Compound  Symmetry  System  Method  Remark  Room-temperature resistivity [μΩ-cm]  experimental value
MoZn  P21/m  -  r2SCAN meta-GGA  -  19.5  -
Zr3Hf2AlC2  P3m1  on the lattice of Zr3Ta2AlC2  r2SCAN meta-GGA  -  39.6  -
VW2  P-3m1  -  r2SCAN meta-GGA  -  4.8  -
V6CO2  P-31m  -  GGA-PBEsol  -  49.8  -
Ti3CN2  P-3m1  -  GGA-PBEsol  -  14.9  -
BaZn2Al  R-3m  -  r2SCAN meta-GGA  -  39.7  -
HfZrTiN3  P63mc  -  GGA-PBEsol  -  18.1  -
CaNi2Ge2  I4/mmm  -  GGA-PBEsol  -  17.5  -
MnP-type WP  -  +1% uniaxial strain along [100]  r2SCAN meta-GGA  -  39.9  unstrained WP (orthorhombic MnP-type (B31), Pnma): resistivity = 40 μΩ cm (single crystal, 295 K, four-probe resistivity)
LaRuCoB2  I-4m2  -  GGA-PBEsol  -  25.1  -
CuAl3  C2/m  -  GGA-PBEsol  -  5.0  -
Cu6InSn  P-6m2  on the lattice of Ni6InSn  GGA-PBEsol  -  4.5  -
Hf3ZrN  Pm-3m  -  r2SCAN meta-GGA  -  29.0  -
PtGe2  Pnnm  on the lattice of PtSi2  GGA-PBEsol  -  23.3  unstrained PtGe2 (Pnnm): resistivity = 28.2 μΩ cm
Ta3Ni  Pm-3n  -  GGA-PBEsol  -  65.7  -
Ca2GeSi  Amm2  -  r2SCAN meta-GGA  -  38.5  -
Hf2Zr2CN3  P3m1  -  r2SCAN meta-GGA  -  25.2  -
ZrSc  Pmma  1 + 1 superlattice  GGA-PBEsol  -  73.3  -
ZrAg2In4  P4/mmm  -  r2SCAN meta-GGA  -  17.9  -
LaZnAl  C2/m  -  GGA-PBEsol  -  65.5  -
TaV  P4/mmm  3 + 3 superlattice  GGA-PBEsol  -  27.7  -
NbPt6Ga  P4/mmm  -  GGA-PBEsol  doubtful  42.4  -
Sc2ZnAl  Pmma  -  GGA-PBEsol  -  33.0  -
Au3In  I4/mmm  -  GGA-PBEsol  -  9.9  -